First-principles data

ordered Ta0.5Nb0.5P (space group Pc, no. 7), Pc order with 38% unlike pairs
functional: PET-OMAD-S (machine-learned potential)
bulk elastic modulus: 189 GPa

NaAl2NbO6 (space group P4mm)
functional: PBE
remark: doubtful: the gap is so narrow that the bands may be inverted
CBM effective mass: 0.46 m0

B1 Cl1 Cu4 N2 (space group P4/mmm, no. 123)
functional: PET-MAD-S 1.6 (machine-learned potential)
frequency of the lowest Γ-point optical mode (negative values denote imaginary frequencies): 32.54 1/cm

Ge1 O8 Si1 Sn2 (space group Immm, no. 71)
functional: PBE
heat of formation: -1.8 eV atom⁻¹

Cd2SeTe (space group R3m), -2.4% biaxial strain in the (0001) plane
functional: PBE
unit-cell edge length a: 4.424 angstrom
c-axis lattice parameter: 22.63 angstrom
mass density: 5.602 g cm⁻³
mean nearest-neighbour (NN) spacing: 2.710 angstrom
minimum distance from Cd to its nearest neighbors: 2.669 angstrom
maximum first-shell Cd–neighbour separation r_max: 2.853 angstrom

Ba2 O9 Sr1 Zr3 (space group P-3m1, no. 164)
functional: rigid-ion Morse (force field)
remark: without LO-TO splitting
ω_max(Γ): 930 1/cm

cubic Cs3Sb
functional: LDA
CBM effective mass: 0.39 m0

Si7Ge (space group P-43m)
functional: r2SCAN
unit-cell edge length a: 5.465 angstrom
mass density: 2.739 g cm⁻³
mean nearest-neighbour (NN) spacing: 2.362 angstrom

rock-salt AgBr (space group Fm-3m)
functional: r2SCAN
mean atomic volume: 24 Å³ per atom
experimental value: volume 24.07 Å³/atom (diffraction)

Cs2 Cu1 Nb1 Se4 (space group Fddd, no. 70), at 0.5 GPa
functional: HSEsol
calculated lowest direct band-gap energy E_dir: 2.868 eV

Ag1 Co1 Zr4 (space group I422, no. 97)
functional: EAM (force field)
mean atomic volume: 20 Å³ per atom

TiNb3Ru4 (space group Cmmm), +2% uniaxial strain along [100], other dimensions held
functional: PBEsol
DOS near EF (about ±0.2 eV): 1.051 states/eV per atom